Calculated properties

Task: estimate the r²SCAN result for scheelite-type ZrGeO4.
Answer: cell volume per atom 10 Å³ per atom
When ZrGeO4 (I41/a) is measured, the volume is 10.41 Å³/atom (diffraction).

Q: What does r²SCAN give for Ba6Mo5O20(AsO4) (P-1, #2)?
A: The cell volume per atom is 17 Å³ per atom.

Q: What does r²SCAN give for YScO3 (Ibca, #73)?
A: The cell volume per atom is 13 Å³ per atom.

Q: What does r²SCAN give for B6N5 (P21/c, #14)?
A: The cell volume per atom is 9 Å³ per atom.

Task: estimate the r2SCAN+rVV10 result for Sr(NO3)2 (P21/c, #14).
Answer: cell volume per atom 13 Å³ per atom
In experiments on Sr(NO3)2 (Pa-3), the volume is 13.29 Å³/atom (173 K, diffraction).

Q: What does r²SCAN give for HfWC2 (R-3m, #166)?
A: The cell volume per atom is 11 Å³ per atom.

Task: estimate the r2SCAN+U result for MoO(OH) (Pnma, #62).
Answer: cell volume per atom 10 Å³ per atom

Task: estimate the r²SCAN result for NaFe12As6 (P-31m, #162).
Answer: cell volume per atom 15 Å³ per atom

Q: What does r2SCAN+rVV10 give for rock-salt LaSb (Fm-3m, #225)?
A: The cell volume per atom is 35 Å³ per atom.
As measured, it has a volume of 34.35 Å³/atom (diffraction).

Task: estimate the r²SCAN result for B82-Zr2Al (P63/mmc).
Answer: cell volume per atom 21 Å³ per atom

Q: What does r²SCAN give for CsRh8Be2Al4Te2 (P4/mmm)?
A: The cell volume per atom is 17 Å³ per atom.

Q: What does r²SCAN give for Hf5Ge2N4 (R-3m, #166)?
A: The cell volume per atom is 14 Å³ per atom.

Task: estimate the r2SCAN+U result for Ba2ZnNiO5 (Pmc21, #26).
Answer: cell volume per atom 15 Å³ per atom

Q: What does r2SCAN+rVV10 give for Ba2AgO3 (C2/m, #12)?
A: The cell volume per atom is 18 Å³ per atom.

Task: estimate the r²SCAN result for LiMgPtAl (F-43m, #216).
Answer: cell volume per atom 15 Å³ per atom

Task: estimate the r2SCAN+rVV10 result for Li5Nb4SbF30 (P3).
Answer: cell volume per atom 12 Å³ per atom

Task: estimate the r2SCANh result for Sr16Sn7TeO32 (P2/m, #10).
Answer: cell volume per atom 15 Å³ per atom

Q: What does HSE06 give for Ba3Y4O9 (R3)?
A: The cell volume per atom is 17 Å³ per atom.

Task: estimate the r²SCAN result for orthorhombic LuFeO3.
Answer: cell volume per atom 11 Å³ per atom
Experimentally, it has a volume of 10.94 Å³/atom (diffraction).

Q: What does r²SCAN give for BaMgPF (P4/nmm, #129)?
A: The cell volume per atom is 22 Å³ per atom.

Task: estimate the r²SCAN result for CaLa3Co4Al8 (Cmcm, #63).
Answer: cell volume per atom 19 Å³ per atom

Task: estimate the r2SCAN+rVV10 result for Rb2GaAlF6 (Fm-3m, #225).
Answer: cell volume per atom 16 Å³ per atom

Task: estimate the r²SCAN result for ZnCN2 (P42/mmc, #131) (spin polarization neglected).
Answer: cell volume per atom 13 Å³ per atom
Experiment gives ZnCN2 (I-42d) a volume of 13.16 Å³/atom (293 K, diffraction).

Task: estimate the r²SCAN result for Ca2ZnGa (Fm-3m).
Answer: cell volume per atom 24 Å³ per atom